{"formula": "SbAsO4", "sg": "I41md", "xc": "HISS", "computed VBM–CBM gap [eV]": 3.02}
{"formula": "Ta2Ni2Sn", "sg": "Cmmm", "case": "on the lattice of Zr2Ni2Sn", "xc": "hybrid DFT (HSE06)", "near-Fermi-level density of states (DOS, window half-width ≈ 0.2 eV) [states/eV per atom]": 0.734}
{"formula": "InKMg2S4", "sg": "I-42m", "case": "constrained to the Mg2AgInS4 lattice", "xc": "HISS", "computed minimum direct band gap [eV]": 4.402}
{"formula": "Ac4N2Te3", "sg": "C2/m", "xc": "AM05", "direction-averaged hole mass m_h (harmonic mean) [mₑ]": 1.188}
{"formula": "AlRbGeBr6", "sg": "P312", "xc": "LAK", "computed VBM–CBM gap [eV]": 3.75}
{"formula": "In3CuCo", "sg": "P3m1", "case": "(11-20) in-plane biaxial strain of +1%", "xc": "DFT (r2SCAN)", "near-Fermi-level density of states (DOS, window half-width ≈ 0.2 eV) [states/eV per atom]": 0.356, "Drude plasma energy ħω_p averaged over directions [eV]": 4.240, "ρ_0λ averaged over transport directions [10⁻¹⁶ Ω m²]": 17.44, "strain energy per atom [meV/atom]": 1.977, "avg. in-plane stress (+ = tension) [GPa]": 1.722}
{"formula": "RbCsS", "sg": "F-43m", "xc": "DFT-PBEsol", "G_Hill [GPa]": 6.56, "VRH Young's modulus [GPa]": 17.38, "C11 [GPa]": 29.06, "C12 [GPa]": 10.25, "C44 [GPa]": 5.14}
{"formula": "L12 Ir3Ti", "xc": "optB88-vdW", "computed VBM–CBM gap [eV]": 0.00}
{"formula": "Cu2SnAl3", "sg": "Fmm2", "xc": "DFT (r2SCAN)", "Sn–neighbour distance averaged over the 15 closest atoms [angstrom]": 3.015}
{"formula": "BaPtInSn2", "sg": "Imm2", "xc": "hybrid DFT (HSE06)", "near-Fermi-level density of states (DOS, window half-width ≈ 0.2 eV) [states/eV per atom]": 0.342}
{"formula": "Zn2SrGeSi", "sg": "I4mm", "xc": "DFT (r2SCAN)", "ρ × λ parallel to the c axis [10⁻¹⁶ Ω m²]": 40.88}
{"formula": "Ti3S2Se4", "sg": "P3m1", "case": "(0001) in-plane biaxial strain of +0.5%", "xc": "rVV10", "remark": "without LO-TO splitting", "highest-frequency Γ mode without LO–TO splitting [1/cm]": 334}
{"formula": "ZnSr2BaSi2O8", "sg": "P-3m1", "xc": "MACE-MPA-0 (machine-learned potential)", "lowest q = 0 optical phonon frequency ν_opt (minus sign if imaginary) [1/cm]": -72.01}
{"formula": "SnHf4PN2", "sg": "P-6m2", "xc": "DFT-PBEsol", "C33 [GPa]": 314.7, "C44 [GPa]": 128.2, "Poisson's ratio (Hill)": 0.266, "polycrystalline longitudinal sound velocity [km s⁻¹]": 5.093, "polycrystalline shear wave velocity [km s⁻¹]": 2.876, "elastic Debye temperature θ_D [K]": 383.4}
{"formula": "Al2Ag2La", "sg": "I4/mmm", "case": "(110)-plane biaxial strain: +1.5%, cell clamped out of plane", "xc": "hybrid DFT (HSE06)", "near-Fermi-level density of states (DOS, window half-width ≈ 0.2 eV) [states/eV per atom]": 0.467, "strain energy per atom [meV/atom]": 5.216, "avg. in-plane stress (+ = tension) [GPa]": 2.422}
{"formula": "3C-AlN", "case": "(001) in-plane biaxial strain of +3%", "xc": "hybrid DFT (HSE06)", "computed VBM–CBM gap [eV]": 4.29, "experiment": "unstrained AlN (zinc blende, F-43m): band gap 5.34 eV (indirect)"}
{"formula": "Al3Au2Ba", "sg": "P6/mmm", "xc": "BLYP", "mean atomic volume [A^3/atom]": 23.1}
{"formula": "Al2CuNiCo", "sg": "P3m1", "xc": "hybrid DFT (HSE06)", "C33 [GPa]": 280.8, "C44 [GPa]": 40.30, "Poisson's ratio (Hill)": 0.331, "polycrystalline longitudinal sound velocity [km s⁻¹]": 6.000, "polycrystalline shear wave velocity [km s⁻¹]": 3.018, "elastic Debye temperature θ_D [K]": 428.8}
{"formula": "Ca3NF3", "sg": "Pm-3m", "xc": "DFT (LDA)", "direction-averaged hole mass m_h (harmonic mean) [mₑ]": 0.601, "G_Hill [GPa]": 60.78, "VRH Young's modulus [GPa]": 149.3, "C11 [GPa]": 205.0, "C12 [GPa]": 34.73}
{"formula": "PbSnSi4C2Ge4", "sg": "Cm", "xc": "DFT (r2SCAN)", "density [g/cm^3]": 5.229, "mean nearest-neighbour distance [angstrom]": 2.194, "a [angstrom]": 19.94, "b-axis lattice constant [angstrom]": 3.829, "unit cell dimension c [angstrom]": 6.642, "angle between the a and c axes of the conventional cell [°]": 109.5}
{"formula": "Mg2ZnO3", "sg": "Immm", "xc": "hybrid DFT (HSE06)", "computed VBM–CBM gap [eV]": 3.01}
{"formula": "Lu2ZrO5", "sg": "C2/c", "xc": "SevenNet-l3i5 (machine-learned potential)", "lowest q = 0 optical phonon frequency ν_opt (minus sign if imaginary) [1/cm]": 87.46}
{"formula": "SnSi4Ge2C", "sg": "Cm", "xc": "PET-OMAD-S (machine-learned potential)", "G_Hill [GPa]": 45.99, "VRH Young's modulus [GPa]": 117.6, "maximum zone-centre phonon frequency ω_max of the modelled cell [1/cm]": 697.0, "mixing energy relative to SnSi6C and SnGe6C in the Cm structure [meV/atom]": 7.641, "Poisson's ratio (Hill)": 0.279, "empirically estimated Vickers hardness [GPa]": 6.945}
{"formula": "AuSr2P", "sg": "R3m", "xc": "DFT (r2SCAN)", "remark": "without LO-TO splitting", "highest-frequency Γ mode without LO–TO splitting [1/cm]": 221}
{"formula": "Tl3Y2AcTe6", "sg": "C2/m", "xc": "DFT (r2SCAN)", "conduction-band effective mass [mₑ]": 0.62}
{"formula": "Ga2Mo2C", "sg": "P6_3/mmc", "xc": "DFT (r2SCAN)", "phonon contribution to the basal-plane electrical resistivity at 300 K [μΩ cm]": 19.65, "phonon-limited resistivity along the c axis at 300 K [μΩ cm]": 172.8, "electron-phonon coupling strength λ": 0.308, "average distance an electron travels between collisions at 300 K [nm]": 6.341, "experiment": "resistivity 52.5 μΩ cm (polycrystal, 295 K)"}
{"formula": "Lu3MgO", "sg": "Pm-3m", "case": "(111)-plane biaxial strain: +3%, cell clamped out of plane", "xc": "hybrid DFT (HSE06)", "lowest q = 0 optical phonon frequency ν_opt (minus sign if imaginary) [1/cm]": 95.43}
{"formula": "InGaP2", "sg": "Cm", "xc": "PET-OMat-S+D3(BJ) (machine-learned potential)", "ΔE_f [eV per atom]": -0.27}
{"formula": "hexagonal CsMgCl3", "sg": "P63/mmc", "xc": "hybrid DFT (HSE06)", "computed minimum direct band gap [eV]": 6.690, "experiment": "band gap 8.5 eV"}
{"formula": "PbGeSi6", "sg": "Amm2", "xc": "DFT-PBEsol", "ΔE_f [eV per atom]": 0.18}
{"formula": "InK4I3Br2", "sg": "C2/m", "case": "+3% uniaxial deformation along [010], cell otherwise fixed", "xc": "DFT-PBEsol", "lowest q = 0 optical phonon frequency ν_opt (minus sign if imaginary) [1/cm]": 13.64, "relative permittivity ε_r (electronic contribution, averaged over directions)": 3.442, "polarization-averaged long-wavelength refractive index": 1.855}
{"formula": "CuNa4KO2Se", "sg": "P4/mmm", "case": "uniaxial strain ∥ [001]: +1.5%", "xc": "DFT (LDA)", "computed minimum direct band gap [eV]": 1.821}